DFT results

formula; space group; system; theory; atomic volume [Å^3/atom]; expt.
SiC; P63/mmc; -; vdW-DF2; 16.1; SiC (R3m): volume = 10.35 Å³/atom (diffraction)
ordered Ge0.625Si0.375; P3m1, no. 156; -; PET-OMat-S (machine-learned potential); 22.4; -
Co3NiTi2; Amm2; -; PET-OMat-S (machine-learned potential); 12.2; -
ordered CuGa0.5Al0.5O2; C2/m, no. 12; -; SevenNet-l3i5 (machine-learned potential); 10.8; -
TaMoN2Cl2; P-6m2, no. 187; -; PBE+D3(BJ); 14.1; -
WC-type NbN; -; -; DFT-LDA; 10.5; volume = 10.44 Å³/atom (diffraction)
ordered Hf0.25Ti0.75N; Cmmm, no. 65; (100) plane strained biaxially by +2%; GGA-PBEsol; 10.1; -
Ba3HfZr2O9; Cmmm; -0.5% biaxial strain in the (001) plane; GGA-PBE; 15.0; -
NiAl3; R-3m, no. 166; -; EAM (force field); 14.2; -
HgS; P63/mmc; -; PBE+D3(BJ); 21.2; HgS (F-43m): volume = 25.05 Å³/atom (diffraction)
ordered Mg0.25Zn0.75O; Cm, no. 8; -; PW91; 12.3; -
CdSn2ZnO4; Pmm2; at 6 GPa; DFT-LDA; 13.8; -